DFT results

| Compound | Space group | Functional | Remark | Result | lab value |
|---|---|---|---|---|---|
| FeVO4 | F-43m | hybrid DFT (HSE06) | - | largest atomic moment 3.82 μB; magnetisation 0.00 T; lead of parallel spins over the best other order -18 meV per magnetic atom | FeVO4 (P-1): ordered moment 4.51 μB (for Fe, the largest of three sites, along the ellipse's major axis, at 2 K, by neutron diffraction) |
| Fe4MnZr | #216 | DFT (r2SCAN) | - | largest atomic moment 3.71 μB; magnetisation 1.70 T; size of the spin polarisation at Fermi level 60 %; lead of parallel spins over the best other order 130.1 meV per magnetic atom | - |
| Fe2Ge2La | #139 | DFT (r2SCAN) | - | largest atomic moment 2.86 μB; magnetisation 0.69 T; size of the spin polarisation at Fermi level 41 %; lead of parallel spins over the best other order 12 meV per magnetic atom | - |
| MoO4W | #2 | DFT (r2SCAN) | - | largest atomic moment 0.46 μB; magnetisation 0.00 T; size of the spin polarisation at Fermi level 0.0 %; lead of parallel spins over the best other order -6 meV per magnetic atom | - |
| SrEu(CO3)2 | R-3 | DFT (r2SCAN) | the magnetic order is undecided | largest atomic moment 6.76 μB; magnetisation 0.57 T; lead of parallel spins over the best other order 0.0 meV per magnetic atom | - |
| CdMnTe2 | #26 | r2SCAN+rVV10 | - | largest atomic moment 4.34 μB; magnetisation 0.00 T; lead of parallel spins over the best other order -63 meV per magnetic atom | - |
| Ba2F12Rb2V3 | #166 | r2SCAN+U | the magnetic order is undecided | largest atomic moment 2.19 μB; magnetisation 0.00 T; lead of parallel spins over the best other order -112 meV per magnetic atom | - |
| Fe3Lu2Si | #166 | DFT (r2SCAN) | - | largest atomic moment 2.42 μB; magnetisation 0.00 T; size of the spin polarisation at Fermi level 0.0 %; lead of parallel spins over the best other order -64 meV per magnetic atom | - |